Calculations on TiMoC in No. 157 with SCAN yield a D(E) averaged from about 0.2 eV below to about 0.2 eV above EF of 0.592 states/eV per atom.
Calculations on MgTi2Rh3 in No. 123 with PBEsol yield a D(E) averaged from about 0.2 eV below to about 0.2 eV above EF of 0.687 states/eV per atom, a G_VRH of 68.30 GPa, a Young's modulus (Voigt–Reuss–Hill average) of 179.8 GPa, an elastic tensor component C11 of 243.2 GPa, an elastic tensor component C12 of 148.6 GPa and an elastic tensor component C13 of 114.0 GPa.
With r2SCAN, we obtain for MgLuCu3Ag in No. 160 a D(E) averaged from about 0.2 eV below to about 0.2 eV above EF of 0.468 states/eV per atom.
Calculations on Pb2SiGe3 in P3m1 with PBEsol yield a D(E) averaged from about 0.2 eV below to about 0.2 eV above EF of 0.151 states/eV per atom, a G_VRH of 24.99 GPa, a Young's modulus (Voigt–Reuss–Hill average) of 64.21 GPa, an elastic tensor component C11 of 84.53 GPa, an elastic tensor component C12 of 32.30 GPa and an elastic tensor component C13 of 30.43 GPa.
Calculations on ZnRh2NiC in No. 123 with LDA yield a D(E) averaged from about 0.2 eV below to about 0.2 eV above EF of 0.236 states/eV per atom.
Calculations on Zr3SiSe in Cmcm (+2.4% biaxial strain in the (001) plane) with HSE06 yield a D(E) averaged from about 0.2 eV below to about 0.2 eV above EF of 0.349 states/eV per atom, a strain energy Es of 12.16 meV atom⁻¹ and a ⟨σ∥⟩ (tension positive) of 3.694 GPa.
Calculations on Ti4Al in No. 87 (fixed Zr4Al cell) with r2SCAN+D3(BJ) yield a D(E) averaged from about 0.2 eV below to about 0.2 eV above EF of 1.115 states/eV per atom, a DOS spin polarization near EF of 6.87 % and a maximum spin magnetic moment on a single atom of 0.463 μ_B.
Calculations on NiZn3 in No. 139 with PBEsol yield a D(E) averaged from about 0.2 eV below to about 0.2 eV above EF of 0.285 states/eV per atom, an average Fermi velocity of 7.965 10⁵ m/s, an unscreened plasma energy averaged over polarisation directions of 6.377 eV, an ωp (basal plane) of 6.956 eV, a ħω_p,c of 5.022 eV and a direction-averaged ρλ of 10.31 10⁻¹⁶ Ω m².
With HSE06, we obtain for AuSn in P21/m a D(E) averaged from about 0.2 eV below to about 0.2 eV above EF of 0.358 states/eV per atom and an average Fermi velocity of 10.80 10⁵ m/s.
With AM05, we obtain for InAl3N2As2 in No. 156 (+1% (11-20) biaxial strain) a D(E) averaged from about 0.2 eV below to about 0.2 eV above EF of 0.093 states/eV per atom.
With HSE06, we obtain for Zn2GaAl2 in No. 10 (fixed Mg2GaAl2 cell) a D(E) averaged from about 0.2 eV below to about 0.2 eV above EF of 0.368 states/eV per atom.
Calculations on TiAl2 in No. 11 with HSE06 yield a D(E) averaged from about 0.2 eV below to about 0.2 eV above EF of 0.441 states/eV per atom.
Calculations on Zr2Co in No. 140 with HISS yield a D(E) averaged from about 0.2 eV below to about 0.2 eV above EF of 0.711 states/eV per atom.
With r2SCAN, we obtain for Ga2AlBSb4 in No. 156 (+2% (0001) biaxial strain) a D(E) averaged from about 0.2 eV below to about 0.2 eV above EF of 0.040 states/eV per atom, a strain energy Es of 8.569 meV atom⁻¹ and a ⟨σ∥⟩ (tension positive) of 2.528 GPa.
Calculations on LaPtGe2Sn in No. 107 with r2SCAN yield a D(E) averaged from about 0.2 eV below to about 0.2 eV above EF of 0.269 states/eV per atom.
With PBEsol, we obtain for AuPt2Zn in No. 119 (-3% (001) biaxial strain) a D(E) averaged from about 0.2 eV below to about 0.2 eV above EF of 0.715 states/eV per atom, an average Fermi velocity of 3.932 10⁵ m/s, a strain energy Es of 14.91 meV atom⁻¹ and a ⟨σ∥⟩ (tension positive) of -5.294 GPa.
Calculations on Mo2Ti3Mn in R-3m (on the lattice of Ta2Ti3Mn) with PBEsol yield a D(E) averaged from about 0.2 eV below to about 0.2 eV above EF of 1.052 states/eV per atom.
Calculations on TaW3Ag2 in No. 65 with PBEsol yield a D(E) averaged from about 0.2 eV below to about 0.2 eV above EF of 0.623 states/eV per atom, an unscreened plasma energy averaged over polarisation directions of 5.566 eV and a direction-averaged ρλ of 9.700 10⁻¹⁶ Ω m².
With LDA (VWN), we obtain for LuCuSi in No. 186 (+3% (0001) biaxial strain) a D(E) averaged from about 0.2 eV below to about 0.2 eV above EF of 0.165 states/eV per atom.
Calculations on delafossite PdCoO2 with v2-sregTM yield a D(E) averaged from about 0.2 eV below to about 0.2 eV above EF of 0.142 states/eV per atom.
Calculations on bcc Nb (+2% (001) biaxial strain) with r2SCAN yield a D(E) averaged from about 0.2 eV below to about 0.2 eV above EF of 1.509 states/eV per atom, an average Fermi velocity of 5.516 10⁵ m/s, an unscreened plasma energy averaged over polarisation directions of 9.046 eV, an ωp (basal plane) of 8.910 eV, a ħω_p,c of 9.313 eV and a direction-averaged ρλ of 4.038 10⁻¹⁶ Ω m². In the lab, unstrained Nb (Im-3m) shows a plasma energy of 7.91 eV (from infrared Drude fit, optical), a plasma energy of 7.21 eV (from infrared Drude fit, optical) and a product of resistivity and mean free path of 3.7 10⁻¹⁶ Ω m² (the empirical constant of Goodman and Kuhn).
With PBEsol, we obtain for Ti2TaC2 in No. 15 a D(E) averaged from about 0.2 eV below to about 0.2 eV above EF of 0.456 states/eV per atom, a G_VRH of 136.3 GPa, a Young's modulus (Voigt–Reuss–Hill average) of 334.5 GPa, a polycrystalline Poisson's ratio ν (Hill average) of 0.227, a polycrystalline P-wave velocity of 6.865 km/s and a vt (polycrystal) of 4.079 km/s.
With PBEsol, we obtain for CoPt5Fe2 in No. 139 a D(E) averaged from about 0.2 eV below to about 0.2 eV above EF of 0.815 states/eV per atom, a DOS spin polarization near EF of -38.67 %, a G_VRH of 111.5 GPa, a Young's modulus (Voigt–Reuss–Hill average) of 291.1 GPa, an elastic tensor component C11 of 438.1 GPa and an elastic tensor component C12 of 127.2 GPa.
With MS-B86bl, we obtain for V3Ag in No. 65 a D(E) averaged from about 0.2 eV below to about 0.2 eV above EF of 1.085 states/eV per atom and an average Fermi velocity of 2.761 10⁵ m/s.
Calculations on CoSi in No. 62 (+2.4% (001) biaxial strain) with SCAN yield a D(E) averaged from about 0.2 eV below to about 0.2 eV above EF of 0.606 states/eV per atom.
Calculations on η-Ti3N2 in R-3m with OFR2 yield a D(E) averaged from about 0.2 eV below to about 0.2 eV above EF of 0.443 states/eV per atom.
Calculations on GaB2NSb2 in P3m1 with r2SCAN yield a D(E) averaged from about 0.2 eV below to about 0.2 eV above EF of 0.079 states/eV per atom.
With r2SCAN+D3(BJ)-ATM, we obtain for PtPdSe4 in No. 12 (+0.75% (100) biaxial strain) a D(E) averaged from about 0.2 eV below to about 0.2 eV above EF of 0.305 states/eV per atom, a strain energy Es of 1.219 meV atom⁻¹ and a ⟨σ∥⟩ (tension positive) of 1.220 GPa.
With r2SCAN, we obtain for TaNi6Sn in No. 123 a D(E) averaged from about 0.2 eV below to about 0.2 eV above EF of 0.546 states/eV per atom.
With r2SCAN+D3(BJ), we obtain for Hf3Se4Te2 in C2/m (-4.5% biaxial strain in the (100) plane, other dimensions held) a D(E) averaged from about 0.2 eV below to about 0.2 eV above EF of 0.143 states/eV per atom, a strain energy Es of 35.77 meV atom⁻¹ and a ⟨σ∥⟩ (tension positive) of -5.008 GPa.
With HSE06, we obtain for LaPtAu2 in No. 139 a D(E) averaged from about 0.2 eV below to about 0.2 eV above EF of 0.318 states/eV per atom, an average Fermi velocity of 6.402 10⁵ m/s, an elastic tensor component C11 of 125.4 GPa, an elastic tensor component C12 of 118.2 GPa, an elastic tensor component C13 of 93.45 GPa and an elastic tensor component C33 of 141.3 GPa.
With r2SCAN, we obtain for Sn7Si in I-42m a D(E) averaged from about 0.2 eV below to about 0.2 eV above EF of 0.472 states/eV per atom.